Task: estimate the DFT-PBE result for tetragonal Zn2SSe in P-4m2.
Answer: unit-cell parameter a 3.951 Å and cell length c 5.588 Å

Q: What does DFT-PBEsol give for orthorhombic CoMnP (010) in Pnma (film 3.4 angstroms in thickness)?
A: The average nearest-neighbor distance ⟨dNN⟩ is 2.248 Å, the film thickness (nucleus to nucleus) is 1.999 Å and the minimum distance between any two atoms is 2.200 Å.

Task: estimate the DFT-PBEsol result for a thin film exposing the (001) face of In (ca. 13 Å thick, outermost indium exchanged for tin).
Answer: near-Fermi-level density of states (DOS, window half-width ≈ 0.2 eV) 0.355 states/eV per atom

Q: What does DFT (LDA) give for MnP-type PtSi (010) (film 5.5 angstroms in thickness)?
A: The calculated band gap Eg is 0.0 eV.
As measured, bulk PtSi (B31, Pnma) has a band gap of 0 eV (a metal, no gap).

Task: estimate the DFT-PBE result for monoclinic SnPb2S2Se (010) in Cm (film 8.5 angstroms in thickness).
Answer: valence band maximum below the vacuum level 4.5 eV

Q: What does r2SCAN+rVV10 give for chalcopyrite MgSiP2 in I-42d?
A: The elastic constant C44 is 56.19 GPa, the VRH Poisson's ratio is 0.301, the speed of sound (longitudinal, polycrystalline) is 7.516 km s⁻¹, the isotropic aggregate VS is 4.013 km s⁻¹ and the θD from elastic constants is 485.9 K.

Task: estimate the DFT-PBE result for rutile GeO2 (001) (film 10.2 angstroms in thickness) (remark: doubtful).
Answer: minimum distance between any two atoms 1.812 Å

Task: estimate the DFT-PBE result for sulfur-site arsenic (AsS) in cubic ReSTe in F-43m (25% As doping).
Answer: unit-cell parameter a 10.20 Å, average bond length at the dopant site (3 nearest neighbors) 2.498 Å and relative change in volume per atom 0.368 %

Q: What does WC give for monoclinic InScLa2O6 (010) in P21/c (film 8.8 angstroms in thickness) (remark: doubtful: it includes the strain energy of another functional's geometry)?
A: The surface energy per unit area is 1.2 J/m².

Task: estimate the DFT-PBE result for neutral sulfur on the mercury site (SHg) in rhombohedral ZnHgS2 in R3m (supercell of 28 atoms).
Answer: total spin magnetic moment of the cell 2 μB and maximum local spin moment 0.589 μB

Q: What does DFT-PBEsol give for orthorhombic Zn2CdCaO4 in Amm2?
A: The average bond length from Ca to its 4 closest atoms is 2.213 Å.

Q: What does DFT-PBEsol give for the (110) surface of Li2ZnGe in F-43m (4.3 Å film)?
A: The average nearest-neighbor distance ⟨dNN⟩ is 2.542 Å, the film thickness (nucleus to nucleus) is 2.657 Å and the minimum distance between any two atoms is 2.477 Å.

Task: estimate the MACE-MPA-0 (machine-learned potential) result for In2Si2O7 in C2/m.
Answer: mean atomic volume 12 Å³ per atom
Experiment gives it a volume of 11.89 Å³/atom (300 K, diffraction).

Task: estimate the DFT-PBEsol result for a thin film exposing the (001) face of SnSc2O5 (around 10 Å in thickness, indices relative to the ordered structure's axes).
Answer: calculated lowest direct band-gap energy E_dir 3.556 eV

Task: estimate the DFT-PBEsol result for tetragonal Sr2K5Sb3 in I4/mmm.
Answer: CBM effective mass 0.16 m_0

Task: estimate the DFT-r2SCAN result for cubic TaAlBa2O6 in Fm-3m.
Answer: calculated band gap Eg 4.1 eV

Q: What does DFT (LDA) give for 1T-SnSe2 in P-3m1?
A: The calculated band gap Eg is 0.2 eV.
Experiment gives it a band gap of 1.0 eV (n-type).

Q: What does DFT-PBEsol give for tetragonal VNa3O4 (100) in I-42m (film 7.5 angstroms in thickness)?
A: The valence band maximum below the vacuum level is 5.5 eV.

Q: What does DFT-PBEsol give for a neutral Al-on-Cu antisite in AlCu in R-3m (32-atom cell)?
A: The near-Fermi-level density of states (DOS, window half-width ≈ 0.4 eV) is 0.316 states/eV per atom.

Q: What does vdW-DF give for the (100) surface of TaWN2 in Imm2 (7.3 Å film) (remark: doubtful: it includes the strain energy of another functional's geometry)?
A: The surface energy per unit area is 2.3 J/m².

Q: What does DFT (LDA) give for a 2D sheet of orthorhombic TaCrTe4 in Pmn21 (1 ML) (remark: doubtful: it includes the strain energy of another functional's geometry)?
A: The E_f is -0.1 eV atom⁻¹.

Q: What does HSEsol give for monoclinic H4MnO2Br2 in C2/m (remark: not the ground state)?
A: The net magnetic moment μ is 0.6 μB per atom.

Task: estimate the WC result for a neutral vacant barium site (VBa) in monoclinic TiBaO3 in Pm (biaxially strained by -1% in the (001) plane, supercell of 30 atoms, pure-element chemical potentials) (remark: doubtful: it includes the strain energy of another functional's geometry).
Answer: formation energy 9.5 eV

Task: estimate the MACE-MPA-0 (machine-learned potential) result for potassium-site strontium (SrK) in tetragonal NbKO3 in P4mm (1-in-8 replacement).
Answer: substitution energy -2.7 eV

Q: What does revPBE give for a neutral vacant lead site (VPb) in rhombohedral Pb2SSe in R-3m (28-atom supercell, elemental reference states) (remark: doubtful: it includes the strain energy of another functional's geometry)?
A: The formation energy is 1.8 eV.

Q: What does MS2 give for monoclinic MgSb2O6 in C2/m (remark: doubtful: it includes the strain energy of another functional's geometry)?
A: The E_f is -1.8 eV atom⁻¹.
When MgSb2O6 (P42/mnm) is measured, the formation enthalpy is -1733 kJ/mol, or -1.996 eV per atom (at 298 K, from the Gibbs energy and entropy).

Task: estimate the DFT-r2SCAN result for a neutral vacant iron site (VFe) in cubic MgGeFe4O8 in F-43m (supercell of 28 atoms).
Answer: near-Fermi-level density of states (DOS, window half-width ≈ 0.4 eV) 0.263 states/eV per atom, DOS spin polarization near EF -79.41 %, total spin magnetic moment of the cell 29.96 μB and maximum local spin moment 4.060 μB

Q: What does HSE06@PBE give for a 2D sheet of α-SnS (3-layer) (remark: doubtful)?
A: The calculated lowest direct band-gap energy E_dir is 1.666 eV.
When bulk SnS (orthorhombic layered, Pnma) is measured, the smallest direct gap is 1.33 eV (single crystal, 300 K, spectroscopic ellipsometry).

Q: What does revPBE give for CoCu2 in I4/mmm?
A: The net magnetic moment μ is 0.5 μB per atom.

Task: estimate the DFT (LDA) result for monoclinic PbGeO3 in C2/m.
Answer: CBM effective mass 0.61 m_0

Q: What does DFT (LDA) give for CrGe2SeS2 in Immm (remark: doubtful: the cell and its end members may not have kept one structure)?
A: The formation energy referenced to the Immm phases of CrGe2Se3 and CrGe2S3 is 5.981 meV/atom.

Q: What does DFT (LDA) give for orthorhombic HInO2 in Pmn21?
A: The unit-cell parameter a is 3.250 Å, the lattice constant b is 4.484 Å, the cell length c is 5.223 Å, the density ρ is 6.451 g/cm3 and the average nearest-neighbor distance ⟨dNN⟩ is 1.432 Å.
In the lab, it shows a = 3.27, b = 4.56, c = 5.26 Å (diffraction, on the paper's own axes) and a density of 6.25 g/cm³ (X-ray density).